PBE gives a neutral Li monovacancy (6-fold site) in lithium arsenide (P6/mmm, No. 191) (32-atom simulation cell, As-rich chemical potentials) an E_f of 1.04 eV. PBEsol gives a neutral Mg monovacancy (site 2 of 2) in MgZn2O3 (P3m1, No. 156) (supercell size: 36 atoms) an average outward relaxation of the first-neighbor shell around the defect of 0.283 angstrom and a maximum atomic displacement in the host lattice of 0.551 angstrom. PBE predicts that a neutral C monovacancy (next to 3 Hf and 3 Nb) in HfNb2VC4 (R3m, No. 160) (32-atom supercell, referenced to the pure elements) has an E_f of 0.88 eV. PBEsol predicts that a zincblende tin carbide(110) slab (F-43m, No. 216) (slab thickness 5.3 Å, H-passivated) has a γ (relative to bulk and molecular H2) of -0.224 J/m². PBEsol predicts that nickel monosilicide (Pmmn, No. 59) has a ΔH_f of -0.55 eV per atom. Experimentally, NiSi (Pnma) has a formation enthalpy of -86.3 kJ/mol. r2SCAN predicts that a neutral Pt monovacancy in B20 PtAl (P2_13, No. 198) (supercell size: 32 atoms) has an average outward relaxation of the first-neighbor shell around the defect of -0.034 angstrom and a maximum atomic displacement in the host lattice of 0.095 angstrom. PBEsol gives Ga on the Ge site (next to 4 Ge) in ordered Sn0.25Ge0.75 (P3m1, No. 156) (substitution level 1/27) a near-Fermi-level density of states (DOS, window half-width ≈ 0.4 eV) of 0.121 states/eV per atom. PBEsol predicts that an ordered Ga0.5Al0.5Sb(11-20) slab (R3m, No. 160) (film 8.7 angstroms in thickness) has a VBM depth below vacuum of 4.73 eV. LDA predicts that an ultrathin sheet of TiSTe (P3m1, No. 156) (4-layer-thick film) (remark: doubtful) has a near-Fermi-level density of states (DOS, window half-width ≈ 0.2 eV) of 0.398 states/eV per atom. PBE gives infinite-layer CaCuO2 a near-Fermi-level density of states (DOS, window half-width ≈ 0.4 eV) of 0.186 states/eV per atom. r2SCAN+rVV10 predicts that an ultrathin sheet of bismuth(III) sulfide (R-3m, No. 166) (thickness 1 layer) has a cleavage energy E_cl of 0.27 J/m². PBE predicts that ordered In0.5Al1.5O3 (R3, No. 146) has a calculated energy band gap of 3.50 eV.